Simulation summary

Mo2SSe3, sheet, +1% uniaxial strain along a shortest lattice vector by r²SCAN (remark: doubtful) -> ionization potential (IP) 5.53 eV
PbNb2O6 (space group #146), +1% equibiaxial strain in (0001) by GGA-PBE -> volume 14.6 Å³ per atom [experiment: unstrained PbNb2O6 (R3m): volume = 13.62 Å³/atom (diffraction)]
ordered Hf0.5Zr0.5N (space group #187) by GGA-PBEsol -> heat of formation -1.94 eV per atom
Li9Tb2Co3As7 (space group #174) by GGA-PBE -> unit-cell edge length a 9.855 angstrom, lattice constant c 3.842 angstrom
YTaO4 (space group #115), under an applied pressure of 6 GPa by optB88-vdW (remark: doubtful: the cell isn't fully relaxed) -> volume 11.1 Å³ per atom [experiment: YTaO4 (P2/c) at ambient pressure: volume = 12.22 Å³/atom (diffraction)]
PdNi (space group #166) by WC -> electronic density of states near the Fermi level (within about 0.2 eV) 1.671 states/eV per atom, Fermi-surface average of v_F 2.758 10⁵ m/s, spin polarisation near the Fermi level -79.54 %, highest spin moment of any atom 0.812 μB
W2SSe3, sheet, +1% uniaxial strain in its plane, at right angles to a shortest lattice vector by GGA-PBE -> hole effective mass m_h* harmonically averaged over directions 0.435 m₀, strain energy 1.094 meV/atom, σ_2D (uniaxial, tensile positive) 1.167 N/m
TiVO4 (space group #119), sheared by +6.75% between the [110] and [001] axes by LDA -> electronic density of states near the Fermi level (within about 0.2 eV) 0.582 states/eV per atom, spin polarisation near the Fermi level 86.56 %, highest spin moment of any atom 0.831 μB, strain energy 7.637 meV/atom, τ 3.382 GPa
Sr3SiSe (space group P3m1) by PET-OMat-S (machine-learned potential) -> lowest optical phonon frequency at Γ (imaginary shown as negative) 40.99 cm⁻¹
GdFePt (space group Imma), +1.2% biaxial strain in the (001) plane by GGA-PBE -> electronic density of states near the Fermi level (within about 0.2 eV) 0.866 states/eV per atom, spin polarisation near the Fermi level -49.68 %, highest spin moment of any atom 6.655 μB, strain energy 2.917 meV/atom, mean in-plane stress (negative in compression) 2.190 GPa
In3Ga3AlSb7 (space group R3m), -1% uniaxial strain along [0001] by GGA-PBE -> volume 32.6 Å³ per atom
Ba3ZrHf2O9 (space group #164) by SevenNet-0+D3(BJ) (machine-learned potential) -> G_Hill 97.78 GPa, Hill Young's modulus E_H 245.0 GPa, stiffness matrix element C11 291.8 GPa, stiffness matrix element C12 98.04 GPa, stiffness matrix element C13 105.8 GPa, stiffness matrix element C33 283.8 GPa
InGa2Al3N6 (space group Cm), -1.2% biaxial strain in the (010) plane by HSE06@PBE -> computed minimum vertical band gap 3.377 eV
Fe2CoNiB4 (space group Pm), +2.4% shear strain between [100] and [010] by GGA-PBEsol -> nearest-neighbor distance averaged over all atoms 1.940 angstrom, shortest Co–X distance (X in the first shell) 2.071 angstrom, longest Co bond length in the first coordination shell 2.128 angstrom
Cd2ZnTe3 (space group #119), uniaxial strain ∥ [001]: -3% by PBE+D3(BJ) -> hole effective mass m_h* harmonically averaged over directions 0.211 m₀, strain energy 2.523 meV/atom, longitudinal stress in uniaxial tension (+) or compression (−) -0.620 GPa
Li2TiO3 (space group #15), -2.4% equibiaxial strain in (001) by GGA-PBE -> computed minimum vertical band gap 2.466 eV
BiSb (space group Fm-3m) by r2SCAN+SOC (remark: doubtful: it includes the strain energy of another functional's geometry) -> energy relative to the P4/mmm phase -21.76 meV/atom
ZrSiSe (space group #129) by GGA-PBEsol -> computed E_g 0.00 eV
TiBi (space group #194) by LDA -> electronic density of states near the Fermi level (within about 0.2 eV) 0.957 states/eV per atom, Fermi-surface average of v_F 2.186 10⁵ m/s
As (space group Imma), at 2 GPa by optB88-vdW -> electronic density of states near the Fermi level (within about 0.4 eV) 0.123 states/eV per atom, relative enthalpy ΔH vs. the Cmce polymorph -17.88 meV/atom
α-LiH2N (space group I-4), -1.5% biaxial strain in the (110) plane by r²SCAN -> electron effective mass 0.56 m₀
PbSrZr2O6 (space group I-42m) by revPBE -> hole effective mass m_h* harmonically averaged over directions 1.905 m₀
Tl2OsCl3Br3 (space group #42), +1.2% equibiaxial strain in (001) by SevenNet-l3i5 (machine-learned potential) -> volume 30.7 Å³ per atom
MoReS2Se2 (space group #156) by PBE+D3(BJ) -> heat of formation -0.54 eV per atom
SnAs2Se4, 2D sheet, in the unit cell of SnSc2Se4 by rev-vdW-DF2 -> computed minimum vertical band gap 0.353 eV
In2Al2N3P (space group Pmm2) by MS2 -> heat of formation -0.49 eV per atom
ordered Sn0.5Ge0.5TiO4 (space group #143), under an applied pressure of 3 GPa by r²SCAN -> hole effective mass m_h* harmonically averaged over directions 3.127 m₀
TiSnS2Se2, 2D sheet by GGA-PBEsol -> heat of formation -0.75 eV per atom
InGaS2 (space group P-6m2) by PBE+D3(BJ) -> stiffness matrix element C13 12.16 GPa, stiffness matrix element C33 40.17 GPa, stiffness matrix element C44 9.82 GPa
KNbO3 (space group #221), in the unit cell of RbNbO3 by GW (G0W0@PBE) -> computed minimum vertical band gap 2.866 eV
CdHgS2 (space group P3m1) by B3LYP -> computed minimum vertical band gap 1.356 eV
Bi2Se2Te, 2D sheet by rSCAN -> hole effective mass m_h* harmonically averaged over directions 0.741 m₀